Calculated properties

* FePt₂Sn₄ (space group #2): r2SCAN lattice constant a 4.310 Å, lattice constant b 4.329 Å, lattice constant c 9.396 Å
* MgCd3S2Se2 (space group Amm2), Te substituting for Se, 1 in 8: r2SCAN lattice constant a 4.231 Å, lattice constant b 8.474 Å, lattice constant c 11.94 Å, mean distance from the doped site to its 4 nearest neighbours 2.770 Å, change in volume per atom 1.386 %
* Ca₈As₅Se (space group #82), As-site Bi (site 1 of 2), on 1 of 10 sublattice sites: r2SCAN lattice constant a 8.994 Å, lattice constant c 8.961 Å, mean distance from the doped site to its 8 nearest neighbours 3.219 Å, change in volume per atom 2.217 %
* NbRuCo, (112̄0) surface slab, ~8 Å thick: PBEsol lattice constant a 5.269 Å, lattice constant b 7.274 Å, mean distance to the nearest neighbour 2.450 Å, height between the outermost atoms 6.250 Å
* Cs₂TlVSe₄ (space group #121): r2SCAN lattice constant a 8.604 Å, lattice constant c 7.785 Å
* Nb₂W₂Ge₃Si₅ (space group #25), Ge-site Sb (site 2 of 3), on 1 of 6 sublattice sites: r2SCAN lattice constant a 4.676 Å, lattice constant b 4.678 Å, lattice constant c 8.153 Å, mean distance from the doped site to its 10 nearest neighbours 2.758 Å, change in volume per atom 1.953 %
* chalcopyrite CuAlS2 (space group I-42d), Bi substituting for S, 1 in 16: r2SCAN lattice constant a 5.352 Å, lattice constant c 10.59 Å, mean distance from the doped site to its 4 nearest neighbours 2.614 Å, change in volume per atom 3.276 %
* magnesium aluminium oxide spinel (space group #227): r2SCAN lattice constant a 8.078 Å; vs lab value: a = 8.08 Å
* Ti₃FeIr₂ (space group #123): r2SCAN lattice constant a 2.938 Å, lattice constant c 9.853 Å
* MgCd₂Se₃ (space group #8), Se-site As (site 2 of 6), on 1 of 12 sublattice sites: r2SCAN lattice constant a 22.50 Å, lattice constant b 4.280 Å, lattice constant c 7.375 Å, mean distance from the doped site to its 4 nearest neighbours 2.613 Å, change in volume per atom -0.094 %
* HfZr₂Rh₂NiAl₃ (space group #38): r2SCAN lattice constant a 3.474 Å, lattice constant b 12.18 Å, lattice constant c 7.064 Å, density 7.852 g/cm³, mean distance to the nearest neighbour 2.606 Å, shortest distance between two atoms 2.442 Å
* RbMg4Bi3 (space group P4/mmm), Ba substituting for Rb, 1 in 4: r2SCAN lattice constant a 4.791 Å, lattice constant c 11.24 Å, mean distance from the doped site to its 20 nearest neighbours 4.324 Å, change in volume per atom -2.030 %
* Zr₂PtPdCu₂In₂ (space group #115), Cu-site Fe (site 1 of 2), on 1 of 8 sublattice sites: r2SCAN lattice constant a 4.605 Å, lattice constant c 6.486 Å, mean distance from the doped site to its 8 nearest neighbours 2.809 Å, change in volume per atom 0.046 %
* K₂InBiBr₆ (space group #146), In-site Cd, on 1 of 4 sublattice sites: r2SCAN lattice constant a 8.010 Å, lattice constant c 20.56 Å, mean distance from the doped site to its 6 nearest neighbours 2.943 Å, change in volume per atom -2.599 %
* Hf₂ZrTiS₈ (space group #1), S-site As (site 8 of 8), on 1 of 16 sublattice sites: r2SCAN+D3(BJ) lattice constant a 3.591 Å, lattice constant b 6.227 Å, lattice constant c 12.02 Å, mean distance from the doped site to its 3 nearest neighbours 2.667 Å, change in volume per atom -0.921 %
* AgTlO2 (space group R-3m), Au substituting for Ag, 6.25% Au: r2SCAN lattice constant a 3.429 Å, lattice constant c 19.18 Å, mean distance from the doped site to its 2 nearest neighbours 2.012 Å, change in volume per atom 0.011 %
* Pt₃SnSeS₇ (space group #1): r2SCAN+D3(BJ) lattice constant a 3.592 Å, lattice constant b 6.212 Å, lattice constant c 11.40 Å
* WPdNi₆ (space group #123), Pd-site Pt, on 1 of 4 sublattice sites: PBEsol lattice constant a 3.589 Å, lattice constant c 7.156 Å, mean distance from the doped site to its 12 nearest neighbours 2.561 Å, change in volume per atom 0.171 %
* c-boron nitride: HSE06 lattice constant a 3.598 Å, density 3.539 g/cm³, mean distance to the nearest neighbour 1.558 Å, mean distance from B to its 4 nearest neighbours 1.558 Å; vs lab value: a = 3.616 Å (zincblende, X-ray powder diffraction), density = 3.48 g/cm³ (cubic, theoretical full density)
* CsCl-type RhIn (space group #221), Rh-site Ta, 6.25% Ta doping: r2SCAN lattice constant a 3.217 Å, mean distance from the doped site to its 8 nearest neighbours 2.849 Å, change in volume per atom 1.239 %
* ζ-Cu₁₀Sn₃ (space group #176), Cu-site Mn (site 1 of 4), on 1 of 20 sublattice sites: r2SCAN lattice constant a 7.332 Å, lattice constant c 7.835 Å, mean distance from the doped site to its 6 nearest neighbours 2.654 Å, change in volume per atom 1.248 %
* Zr₃Ir₂NiZnAl₂ (space group #8), Zr-site Ta (site 1 of 2), on 1 of 9 sublattice sites: r2SCAN lattice constant a 7.160 Å, lattice constant b 12.23 Å, lattice constant c 3.397 Å, mean distance from the doped site to its 11 nearest neighbours 2.859 Å, change in volume per atom -1.063 %
* CaMo₂Ge₂C (space group #123), C-site S, on 1 of 4 sublattice sites: r2SCAN lattice constant a 4.237 Å, lattice constant c 5.750 Å, mean distance from the doped site to its 4 nearest neighbours 2.404 Å, change in volume per atom 3.636 %
* IrNiCu₂Al₄ (space group #35): r2SCAN lattice constant a 5.148 Å, lattice constant b 7.814 Å, lattice constant c 5.147 Å
* Ca2Al2O5 (space group Ima2), Cd substituting for Al (4-fold site), 1 in 8: r2SCAN lattice constant a 14.90 Å, lattice constant b 5.370 Å, lattice constant c 5.205 Å, mean distance from the doped site to its 4 nearest neighbours 2.124 Å, change in volume per atom 2.556 %
* manganese gallium nitride (Mn₃GaN) (space group #166), N-site O, on 1 of 7 sublattice sites: PBEsol lattice constant a 5.267 Å, lattice constant c 6.450 Å, mean distance from the doped site to its 6 nearest neighbours 1.875 Å, change in volume per atom 0.144 %
* HfPtPd2 (space group Cmcm): r2SCAN lattice constant a 5.613 Å, lattice constant b 9.798 Å, lattice constant c 4.626 Å
* SrCuO₂, (100) surface slab, ~9 Å thick: PBEsol lattice constant a 3.917 Å, lattice constant b 16.00 Å, mean distance to the nearest neighbour 2.000 Å, height between the outermost atoms 7.410 Å
* Heusler FeCo₂Ga, Fe-site Sc, on 1 of 8 sublattice sites: PBEsol lattice constant a 5.666 Å, mean distance from the doped site to its 8 nearest neighbours 2.524 Å, change in volume per atom 1.588 %
* Li₂TaBiO₆ (space group #146), Ta-site Zr, on 1 of 7 sublattice sites: r2SCAN lattice constant a 5.222 Å, lattice constant c 14.07 Å, mean distance from the doped site to its 6 nearest neighbours 2.086 Å, change in volume per atom 0.840 %
* Mg2Zn2S3Te (space group P3m1): r2SCAN lattice constant a 4.026 Å, lattice constant c 13.31 Å
* 4Hb-tantalum disulphide: r2SCAN+D3(BJ) lattice constant a 3.342 Å, lattice constant c 23.76 Å, density 7.085 g/cm³, mean distance to the nearest neighbour 2.464 Å, mean spacing of the layers 5.940 Å; vs lab value: a = 3.332, c = 23.62 Å (4Hb); TaS2 (hexagonal, P63/mmc): density = 6.86 g/cm³